Calculated properties

At the DFT (r2SCAN) level, the (010) facet of WGeSi in Cmmm, no. 65 (12.1 Å slab) (remark: doubtful: it includes the strain energy of another functional's geometry) shows an E_surf of 1.92 J m⁻².
At the DFT (PBE) level, a Ru_Ti^0 center in Ru2NbTi in P4/mmm, no. 123 (32 atoms/cell) shows an average outward relaxation of the first-neighbor shell around the defect of 0.106 Å and a greatest distance moved by any host atom of 0.132 Å.
At the DFT (PBEsol) level, delafossite copper indium oxide in R-3m, no. 166 shows an a of 3.309 Å, a cell length c of 17.26 Å, a mass per unit volume of 6.404 g cm⁻³, a ⟨d_NN⟩ of 1.910 Å and a min. internuclear distance of 1.819 Å. As measured, it has a = 3.29, c = 17.39 Å (3-layer polytype, powder).
According to DFT (PBE), a sheet of HfSn3Se6S2 has an ionization potential of 6.05 eV.
At the DFT (PBE) level, the (001) facet of W2VSi6 in Fmmm, no. 69 (6.8 Å slab) shows a work function of 4.44 eV.
According to rVV10, a sheet of orthorhombic germanium monosulfide in Pnma, no. 62 (2-layer-thick film) has a calculated minimum direct energy gap of 1.579 eV. When bulk GeS (Pnma) is measured, the smallest direct gap is 1.7 eV (single crystal, 20 K, photoreflectance).
According to MACE-MPA-0 (machine-learned potential), the (10-10) facet of NiMnTe2 in P-3m1, no. 164 (14.1 Å slab) has an E_surf of 0.23 J m⁻².
According to hybrid DFT (HSE06), Pb3SnSSe2Te in Pmmm, no. 47 (remark: doubtful: it includes the strain energy of another functional's geometry) has an enthalpy of mixing ΔH_mix from the Pmmm end members Pb4SSe2Te and Sn4SSe2Te of 3.390 meV/atom.